Calculated properties

crystal & space group & system & functional & remark & result & lab value \\
\hline
monoclinic Pd1 Pt1 Si2 & P2$_1$/m & - & MACE-MPA-0 (machine-learned potential) & - & shear modulus (VRH average) 65.70 GPa; VRH Young's modulus 173.9 GPa; Poisson's ratio (Hill) 0.323; longitudinal wave speed c$_L$ in a polycrystal 5.037 km/s; v$_t$ (polycrystal) 2.574 km/s; Debye temperature from elastic wave velocities 348.3 K & - \\
trigonal C1 Hf1 In1 Nb1 & P-3m1 & - & MACE-MPA-0 (machine-learned potential) & without LO-TO splitting & maximum zone-center phonon frequency (no LO-TO splitting) 521 cm^-1 & - \\
monoclinic Mo1 S1 Se3 W1 & Pm & under uniaxial strain of -0.8% in the [010] direction & r2SCAN+D3(BJ) & - & atomic volume 19.8 Å³ per atom & - \\
orthorhombic Al1 Hg1 N1 O1 & Pmma & - & DFT-LDA & doubtful: it includes the strain energy of another functional's geometry & E$_f$ -1.38 eV per atom & - \\
Sr2ScRuO6 & P-1 & in the unit cell of Sr2LaRuO6 & DFT (PBEsol) & - & mean NN distance 2.168 Å; average distance from the Sc site to its 6 nearest neighbors 2.189 Å & - \\
orthorhombic Fe1 Ni14 Pt1 & Amm2 & -2.25% (100) biaxial strain, out-of-plane dimension fixed & HSE06 hybrid DFT & - & calculated E$_{gap}$ 0.00 eV & - \\
NaInO2 & R-3m & - & DFT-LDA & - & atomic volume 12.0 Å³ per atom & - \\
hexagonal Bi1 Te1 & P6$_3$/mmc & - & PET-MAD-S 1.6 (machine-learned potential) & - & atomic volume 42.0 Å³ per atom & Bi1 Te1 (P-3m1): volume 33.94 Å³/atom (diffraction) \\
tetragonal Co1 Pd1 Si2 & P4mm & - & DFT (PBEsol) & - & lowest q = 0 optical phonon frequency ν$_{opt}$ (minus sign if imaginary) 159.7 cm^-1; R(589 nm) 47.95 %; optical constant n at 589 nm 3.292; extinction coefficient at 589 nm 2.622; optical constant n at 193 nm 1.901; extinction coefficient at 193 nm 2.401 & - \\
orthorhombic Al2 Cu5 Ni1 & Pmmm & - & SG4 & - & near-Fermi-level density of states (DOS, window half-width ≈ 0.2 eV) 0.381 states/eV per atom & - \\
TaFeGa5 & P4/mmm & -1.5% biaxial strain in the (001) plane & optPBE-vdW & doubtful: the k-mesh, or the interpolation on it, may be too coarse & near-Fermi-level density of states (DOS, window half-width ≈ 0.2 eV) 0.461 states/eV per atom & - \\
orthorhombic Nb5 Pd1 Ta1 Ti1 & Immm & under uniaxial strain of +2.4% in the [100] direction & DFT (PBEsol) & - & near-Fermi-level density of states (DOS, window half-width ≈ 0.2 eV) 1.280 states/eV per atom; E$_{strained}$ − E$_{unstrained}$ 4.086 meV/atom; uniaxial tensile stress (negative in compression) 3.120 GPa & - \\
CO2 & P42/mnm & - & r2SCAN+D4 & - & E$_f$ -1.40 eV per atom & - \\
tetragonal Cu2 Ga2 O5 Se2 Sr3 & I4/mmm & uniaxial ε_[100] = +1%, ε$_⊥$ = 0 & r2SCAN meta-GGA & - & E$_{strained}$ − E$_{unstrained}$ 0.710 meV/atom; uniaxial tensile stress (negative in compression) 1.728 GPa & - \\
trigonal Ba1 Ca2 I6 & P-31m & at 1 GPa & rev-vdW-DF2 & - & calculated direct gap E$_g$,dir 3.586 eV & - \\
rhombohedral Cr1 Mo1 O6 V2 & R3 & -2.4% (0001) biaxial strain, out-of-plane dimension fixed & r2SCAN meta-GGA & doubtful & net magnetization 0.10 μ_B/atom & - \\
NaClF & I4/mmm & - & r2SCAN meta-GGA & - & reciprocal of the direction-averaged inverse hole effective mass 1.694 m_0 & - \\
hexagonal Mo1 Se1 Te3 Ti1 & P-6m2 & - & r2SCAN+rVV10 & - & E$_f$ -0.61 eV per atom & - \\
monoclinic Al2 Ga3 N4 Sb1 & Cm & - & PET-OMat-S (machine-learned potential) & - & lowest q = 0 optical phonon frequency ν$_{opt}$ (minus sign if imaginary) 89.39 cm^-1 & - \\
tetragonal Ga5 H9 & I4mm & at 0.5 GPa & r2SCAN+D3(BJ) & - & onset of the high-absorption region (α ≥ 10/μm) 3.133 eV; R(589 nm) 16.33 %; optical constant n at 589 nm 2.357; extinction coefficient at 589 nm 0.000; optical constant n at 193 nm 1.541; extinction coefficient at 193 nm 1.401 & - \\
AgCuSe & P63/mmc & - & HSE06 hybrid DFT & - & near-Fermi-level density of states (DOS, window half-width ≈ 0.2 eV) 0.017 states/eV per atom & - \\
tetragonal F14 N2 Pd1 & I4/m & +3% biaxial strain parallel to (001) & PET-OMAD-S+D3(BJ) (machine-learned potential) & - & E$_{strained}$ − E$_{unstrained}$ 1.350 meV/atom; ⟨σ$_∥$⟩ (tension positive) 0.496 GPa & - \\
hexagonal Fe1 S1 & P-6m2 & at 6 GPa & MS1 & not the ground state & near-Fermi-level density of states (DOS, window half-width ≈ 0.2 eV) 0.685 states/eV per atom; mean magnitude of the group velocity on the Fermi surface 3.887 10⁵ m/s; spin polarisation of the electronic states near the Fermi level -10.94 %; largest single-site spin moment (m$_{max}$) 2.878 μB & Fe1 S1 (hexagonal) at ambient pressure: ordered moment 4 μB (for Fe, neutron diffraction) \\
C2H3As & Cmc21 & - & DFT-LDA & doubtful: it relaxed to a cell whose proportions differ from the given one's by over 8% & calculated E$_{gap}$ 2.11 eV & - \\
trigonal Co2 Mo1 Si4 W2 & P3m1 & - & DFT (PBEsol) & - & calculated E$_{gap}$ 0.00 eV & - \\
tetragonal As2 Mn1 Sr1 & I4/mmm & at 1.5 GPa & DFT (PBEsol) & - & theoretical density 5.796 g/cc; mean NN distance 2.701 Å; average distance from the As site to its first coordination shell 2.786 Å & - \\
tetragonal Ag4 Mg1 Pd4 & I4/mmm & -1.5% biaxial strain parallel to (110) & r2SCAN meta-GGA & - & cell length a 8.431 Å; unit-cell parameter c 4.030 Å; theoretical density 10.23 g/cc; mean NN distance 2.802 Å; minimum first-shell distance around Ag 2.797 Å; maximum first-shell Ag–neighbour separation r$_{max}$ 2.862 Å & - \\
orthorhombic Co1 Li4 N2 & Immm & - & r2SCAN meta-GGA & - & shear modulus (VRH average) 28.38 GPa; VRH Young's modulus 71.93 GPa; Poisson's ratio (Hill) 0.267; longitudinal wave speed c$_L$ in a polycrystal 6.418 km/s; v$_t$ (polycrystal) 3.617 km/s; Debye temperature from elastic wave velocities 515.6 K & - \\
delafossite CuGaO$_2$ & R-3m & +3.38% [1-100]/[0001] shear strain & HSE06 hybrid DFT & doubtful & reciprocal of the direction-averaged inverse hole effective mass 2.367 m_0 & - \\
tetragonal Fe5 Sc4 Zr1 & P4/mmm & - & HSE06 hybrid DFT & doubtful: it relaxed to a cell whose proportions differ from the given one's by over 8% & atomic volume 18.6 Å³ per atom & - \\
rhombohedral H6 Lu1 Rh1 & R-3m & - & DD-RSH-CAM & - & calculated E$_{gap}$ 1.75 eV & - \\
rhombohedral Ag3 Cu1 Se2 & R32 & - & r2SCAN meta-GGA & - & atomic volume 21.2 Å³ per atom & - \\